Simulation summary

With r²SCAN+rVV10, we obtain for K2MnS2 (Ibam) a net magnetization of 0.0 μB/atom. Calculations on Mn2GaC (R-3m) with r2SCAN yield a net magnetization of 0.0 μB/atom. With r²SCAN+U, we obtain for KCrH2F6 (C2/c) a net magnetization of 0.3 μB/atom. Calculations on Y2Co(SO4)2(TeO3)2 (P-1) with r²SCAN+U yield a net magnetization of 0.1 μB/atom. Calculations on Ag3(AsO4)2 (P1) with r2SCAN yield a net magnetization of 0.1 μB/atom. Measurements on MnFeCoAl (F-43m) find a saturation moment per atom of 0.775 μB (5 K, SQUID magnetometry). Calculations on MnFeCoAl (F-43m) with r2SCAN yield a net magnetization of 0.7 μB/atom. With r²SCAN+rVV10, we obtain for Rb2AgCu2Cl6 (C2/m) a net magnetization of 0.0 μB/atom. Calculations on Ba2RhO4 (I4/mmm) with r2SCAN yield a net magnetization of 0.2 μB/atom. Calculations on Ce5Sn3 (I4/mcm) with r2SCAN yield a net magnetization of 1.1 μB/atom. Calculations on VPt2Au (P4/mmm) with r2SCAN yield a net magnetization of 0.0 μB/atom. With r²SCAN+U, we obtain for Zn2V3O8 (C2/m) a net magnetization of 0.0 μB/atom. With r²SCAN+rVV10, we obtain for Sr6SbSe4 (Cmcm) a net magnetization of 0.1 μB/atom. With r²SCAN+U, we obtain for Tl2UI4F2 (C2/m) a net magnetization of 0.2 μB/atom. With r²SCAN+U, we obtain for K2GaNpCl6 (R3) a net magnetization of 0.4 μB/atom. With r²SCAN+U, we obtain for SrCr(PO4)2 (C2/m) a net magnetization of 0.2 μB/atom. With r²SCAN+U, we obtain for Ag3MnCl6 (P21/c) a net magnetization of 0.4 μB/atom. Calculations on YSc6Mg (P-6m2) with r2SCAN yield a net magnetization of 0.7 μB/atom. Calculations on MnPtZn4 (P21/m) with r2SCAN yield a net magnetization of 0.0 μB/atom. With r²SCAN+rVV10, we obtain for C22H28N2NiO10 (P-1) a net magnetization of 0.0 μB/atom. With r²SCAN+U+rVV10, we obtain for Rb3CaMn2Cl9 (P-3m1) a net magnetization of 0.0 μB/atom. With r2SCAN, we obtain for TiCr3Ge2C2 (P3m1) a net magnetization of 0.2 μB/atom. Calculations on Zr6RhAu5 (C2/m) with r2SCAN yield a net magnetization of 0.0 μB/atom. Calculations on V5Cu (Cmmm) with r2SCAN yield a net magnetization of 0.0 μB/atom. Calculations on TiNi (I4/mmm) with r2SCAN yield a net magnetization of 0.0 μB/atom. Calculations on Cr2Te2Se (R-3m) with r²SCAN+rVV10 yield a net magnetization of 0.0 μB/atom. With r2SCAN, we obtain for Y4Co7Sn6 (Im-3m) a net magnetization of 0.0 μB/atom. Calculations on CsCrW2O8 (P-3m1) with r²SCAN+U yield a net magnetization of 0.0 μB/atom. Calculations on ZnMnO(AsO4) (Pnma) with r²SCAN+U yield a net magnetization of 0.5 μB/atom. Calculations on V2Fe2Co2GaAl (P-4m2) with r2SCAN yield a net magnetization of 0.0 μB/atom. With r2SCAN, we obtain for VFeAl12 (Amm2) a net magnetization of 0.0 μB/atom. With r²SCAN+U+rVV10, we obtain for C3H7MnNO6 (Pna21) a net magnetization of 0.0 μB/atom. With r2SCAN, we obtain for Ti3Rh4Si (Pmma) a net magnetization of 0.0 μB/atom.